Simulation summary

[r2SCAN0] tetragonal Cd2HgS2Se [I-4m2], Te_S, 1 in 10: computed widest gap near the Fermi level = 2.168 eV, computed gap between filled and empty levels = 2.168 eV
[DFT-r2SCAN] hexagonal Ca3In2Mg3 [P-62m], (10-10) facet, 20.8 Å film: mean distance to the nearest neighbour = 3.152 Å, distance between the film's outermost nuclei = 19.56 Å, shortest distance between two atoms = 3.058 Å
[DFT-HSE06] BaPd2Ge [P63/mmc], neutral Pd vacancy, 32-atom cell, from the pure elements (remark: doubtful: it includes the strain energy of another functional's geometry): formation energy = 1.22 eV
[DFT-r2SCAN] cubic AlCu4Ga3Ir4Zr4 [P-43m]: density of states within about 0.4 eV of the Fermi level = 0.588 states/eV per atom, energy of mixing from ZrIrCuAl and ZrIrCuGa in the F-43m structure = -0.966 meV/atom
[PET-OMat-S+D3(BJ) (machine-learned potential)] rock-salt NSc [Fm-3m], Pd_Sc, 1 in 16: substitution energy = 6.14 eV
[DFT-PBEsol] β-N3U2, (10-11) facet, 8.3 Å film: mean distance to the nearest neighbour = 2.168 Å, distance between the film's outermost nuclei = 7.429 Å, shortest distance between two atoms = 2.070 Å
[DFT-r2SCAN] SrPdIn [Pnma], (001) surface, 8.5 Å film: surface energy = 0.89 J/m2
[DFT-PBEsol] TaNb3C2 [Pmn21], (100) surface, 6.1 Å film: density of states within about 0.2 eV of the Fermi level = 0.810 states/eV per atom
[MACE-MPA-0 (machine-learned potential)] hexagonal Hf3MnSn2Zr3 [P-62m]: elastic constant C44 = 68.52 GPa, Poisson's ratio (Hill average) = 0.302
[LC-ωPBE] Hg2GeTe4 [Fmm2]: computed band gap = 5.43 eV; vs experiment: Hg2GeTe4 (I-4): band gap 0.4 eV (polycrystal, Goldsmid-Sharp estimate from the measured Seebeck maximum)
[DFT-HSE06] monoclinic Al3AsGa3P5 [P2], neutral As_P (site 3 of 3), 24-atom cell, from the pure elements (remark: doubtful: it includes the strain energy of another functional's geometry): formation energy = 0.22 eV
[DFT-PBEsol] tetragonal BaCu2Sb2 [P4/nmm]: volume = 22.7 Å³/atom
[DFT-PBEsol] cubic AuIn2 [Fm-3m], Mg_Au, 1 in 8 (remark: doubtful): substitution energy = 1.19 eV
[DFT-PBEsol] monoclinic Ca4O11Ti4 [Pm], neutral Li_i, 38-atom cell: largest shift of a host atom = 0.429 Å
[DFT-r2SCAN] orthorhombic LaNi4Pd [Cmmm], neutral V_Ni (8-fold site), 36-atom cell: density of states within about 0.4 eV of the Fermi level = 0.906 states/eV per atom, spin polarisation near the Fermi level = -56.67 %, net spin moment of the cell = 9.948 μB, largest spin moment on one atom = 0.603 μB
[DFT-r2SCAN] kusachiite (Bi2CuO4), Sb_Bi, 1 in 8 (remark: not the ground state): net spin moment of the cell = 4 μB, largest spin moment on one atom = 0.637 μB
[DFT-HSE06] tetragonal CHf2InTi [P4/mmm]: density of states within about 0.4 eV of the Fermi level = 0.502 states/eV per atom
[r2SCAN+SOC] Ba2Au3AgGa4 [P-4m2], neutral Ba vacancy, 30-atom cell, from the pure elements (remark: doubtful: it includes the strain energy of another functional's geometry): formation energy = 3.42 eV
[DFT-HSE06] hexagonal InPt5 [P-62m], Zn_Pt (next to 2 In and 10 Pt), 1 in 30: density of states within about 0.4 eV of the Fermi level = 0.661 states/eV per atom
[PET-OMat-S (machine-learned potential)] Ca6Pt5Ag [Cmmm]: formation energy = -0.79 eV/atom
[HSE12] hexagonal AlC2SiTi4 [P-6m2], (11-20) facet, 7.6 Å film: computed band gap = 0.00 eV
[DFT-r2SCAN] tetragonal Al3Cu2Ru [P4/mmm]: lattice constant a = 3.011 Å, lattice constant c = 8.660 Å, density = 6.537 g/cm³, mean distance to the nearest neighbour = 2.557 Å, shortest distance between two atoms = 2.539 Å
[DFT-PBEsol] rhombohedral Au2BaSn [R-3m]: elastic Debye temperature = 152.4 K
[DFT-PBEsol] tetragonal Ag2MgS4Si [I-42m]: mean electron effective mass = 0.22 m_e